## cubic Mg$_3$ZnO$_4$ (Pm$\bar{3}$m), +1.2% [001]/[110] shear strain
PBE results
remark: without LO-TO splitting
highest-frequency Γ mode without LO–TO splitting: 506 cm^-1

## beta-quartz GeO$_2$
PBE results
remark: doubtful
mean distance to the closest neighbouring atom: 1.750 Å
average nearest-neighbor distance at the 4-coordinate Ge site: 1.750 Å

## rhombohedral Hf$_3$Zr$_2$N$_5$ (R$\bar{3}$m)
PBEsol results
remark: doubtful: it includes the strain energy of another functional's geometry
ΔH$_f$: -2.19 eV per atom

## monoclinic Al$_2$PAs (Cm)
PET-MAD-S 1.6 (machine-learned potential) results
Voigt–Reuss–Hill shear modulus: 43.68 GPa
Young's modulus E in the Hill approximation: 109.2 GPa

## monoclinic Cu$_2$In$_2$SSe$_3$ (C2), (100)-plane biaxial strain: +4.5%, cell clamped out of plane
LDA results
remark: doubtful
energy difference ΔE with respect to the unstrained lattice: 38.50 meV per atom

## Pb2SnTiO6 (P4mm), +1.2% uniaxial strain along [110]
PBEsol results
theoretical bandgap energy: 2.00 eV

## hexagonal MnB$_2$ (P6/mmm)
LDA results
remark: not the ground state
net magnetization: 0.57 μB/atom
measured: saturation moment per atom 0.19 μB (per Mn atom, corrected for Mn3B4 impurity)

## rhombohedral Ca$_2$SeTe (R$\bar{3}$m), biaxially strained by -2% in the (10$\bar{1}$0) plane
GLLB-SC results
theoretical lowest direct band-gap energy E$_{dir}$: 3.820 eV

## Cs4PbCTe (No. 160)
WC results
volume per atom: 51.4 Å^3/atom

## rhombohedral RuWN$_2$ (R$\bar{3}$m)
r2SCAN results
density of states within about 0.2 eV of the Fermi energy: 0.585 states/eV per atom
average v$_F$: 5.575 10⁵ m/s

## cubic YLu$_3$Ni$_4$Sb$_4$ (P$\bar{4}$3m), P = 3 GPa
r2SCAN results
theoretical bandgap energy: 0.34 eV

## HfZrTi2O8 (P2)
HSE06 results
theoretical lowest direct band-gap energy E$_{dir}$: 4.466 eV

## rhombohedral KLiNb$_2$O$_6$ (R3)
PBE results
remark: doubtful
average nearest-neighbor distance at the 6-coordinate K site: 2.752 Å

## monoclinic Be$_3$CdO$_4$ (Pm)
LDA results
ΔH$_f$: -2.38 eV per atom

## rhombohedral Mg$_2$TiHfO$_6$ (R3)
GW (G0W0@PBEsol) results
theoretical bandgap energy: 6.11 eV

## trigonal K$_2$GeF$_6$, +0.5% strain applied along the [0001] axis
PBEsol results
static dielectric constant κ: 7.7

## wurtzite InSb
RPBE+D3 results
theoretical bandgap energy: 0.00 eV
measured: InSb (sphalerite, F-43m): band gap 0.18 eV (at Γ)

## γ-CuBr (F-43m), +3% biaxial strain in the (001) plane
rev-vdW-DF2 results
volume per atom: 23.2 Å^3/atom
measured: unstrained CuBr (F-43m): volume 23.09 Å³/atom (diffraction)

## orthorhombic MoW (Cmmm)
SevenNet-l3i5 (machine-learned potential) results
volume per atom: 16.1 Å^3/atom

## trigonal BaK$_2$S$_2$ (P$\bar{3}$m1)
PBEsol results
lowest zone-center optical phonon frequency (negative if imaginary): 82.97 cm^-1
direction-averaged optical dielectric constant: 3.897
n$_∞$ (orientational average): 1.974
Δn (n$_e$ − n$_o$): -0.069

## Heusler MnPd2Ge (Fm-3m)
PBE results
net magnetization: 1.01 μB/atom
measured: saturation moment per atom 0.8 μB (L21, spontaneous magnetisation at 4.2 or 5 K)

## tetragonal BaSnHfZrO$_6$ (I$\bar{4}$)
r2SCAN results
mass density: 7.279 g/cm3
mean distance to the closest neighbouring atom: 2.205 Å
lattice constant a: 5.824 Å
lattice parameter c: 8.362 Å
average nearest-neighbor distance at the 4-coordinate Sn site: 2.615 Å

## hexagonal HfTaFe$_4$ (P6$_3$mc)
PBEsol results
net magnetization: 0.95 μB/atom

## monoclinic RuNiGeSi (Pm), lattice fixed to that of CoNiGeSi
PBE results
remark: doubtful
density of states within about 0.2 eV of the Fermi energy: 0.255 states/eV per atom

## Tm5Ni6Cd11 (Cmmm)
PBE results
volume per atom: 20.0 Å^3/atom

## monoclinic Co$_3$InAlO$_6$ (Cm)
PBE+U results
ΔH$_f$: -1.94 eV per atom

## CdI2-type MgI$_2$, biaxially strained by +2% in the (0001) plane
HSE06 results
theoretical bandgap energy: 4.29 eV

## monoclinic TiNbWN$_3$ (Pm)
MACE-MPA-0 (machine-learned potential) results
lowest zone-center optical phonon frequency (negative if imaginary): 107.0 cm^-1

## orthorhombic Al$_2$SnO$_5$ (Pnma)
MACE-MPA-0+D3(BJ) (machine-learned potential) results
volume per atom: 11.8 Å^3/atom

## delta′-NbN (P6$_3$/mmc), P = 10 GPa
PET-OMAD-S (machine-learned potential) results
volume per atom: 10.1 Å^3/atom
measured: NbN (P63/mmc) at ambient pressure: volume 10.55 Å³/atom (diffraction)

## cubic CoFe (Pm$\bar{3}$m)
r2SCAN results
density of states within about 0.2 eV of the Fermi energy: 0.401 states/eV per atom
spin polarization near the Fermi level: -33.40 %
maximum spin magnetic moment on a single atom: 2.986 μ_B
measured: ordered moment 3 μB (B2, for Fe, ordered alloy, approximate value, polarised neutron diffraction)

## h-BN (P6$_3$/mmc)
GLLB-SC results
electron effective mass m*: 0.67 m_e